Computed values

Compound	Symmetry	lab value	Functional	ΔHf [eV atom⁻¹]
Co2IrPd6Pt	P4/nmm	-	r2SCAN	-0.02
Li2Sr3B26	Pbam	-	r2SCAN	-0.39
V17Si40	C222	-	r2SCAN	-0.33
WRe3ON7H4	Pm	-	r²SCAN+rVV10	-0.51
MnMoO4	Cmcm	MnMoO4 (C2/m): formation enthalpy = -284.8 kcal/mol (298 K, solution calorimetry)	r2SCAN	-2.13
Tl2Pb2Te3	R-3m	-	r²SCAN+rVV10	-0.42
V4CoNi3Cu4	P2/m	-	r2SCAN	-0.07
PbMg3Ti4O12	Im-3	-	r2SCAN	-2.98
HfZrCo2Al8Sb4	I4/mmm	-	r2SCAN	-0.10
Ni2Pt9CuZn3Al	Pmmm	-	r2SCAN	-0.45
MnAs2O4	P21/c	-	r²SCAN+U	-1.59
AlNp6O12	R-3	-	r2SCAN	-3.47
Sb2O(SO4)(TeO3)	P-1	-	r2SCAN	-1.36
LiTi3O4	P-31m	-	r2SCAN	-2.72
Ni3CuH	Pm-3m	-	r2SCAN	0.04
full-Heusler Ni2MnAl	-	Ni2MnAl (alloy, Pm-3m): formation enthalpy = -128 kJ/mol (high-temperature direct reaction calorimetry)	r2SCAN	-0.50
CdSiP2	Pna21	CdSiP2 (I-42d): formation enthalpy = -108.8 kJ/mol	r²SCAN+rVV10	-0.28
NaReN2	P63/mmc	-	r2SCAN	-0.50
Cr2(TeO3)3	P63/m	-	r2SCAN	-1.55
TiRu7O16	Immm	-	r2SCAN	-1.44
Mo3Pd3C	C2/m	-	revTPSS	-0.09
TlAgTe2	P4/nmm	TlAgTe2 (phase not stated): formation enthalpy = -71.5 kJ/mol, or -0.185 eV/atom (298 K, EMF)	r²SCAN+rVV10	-0.19
CuInZr2S6	P-1	-	r²SCANh	-1.32
KNaNbSbO6	R3	-	r2SCAN	-2.24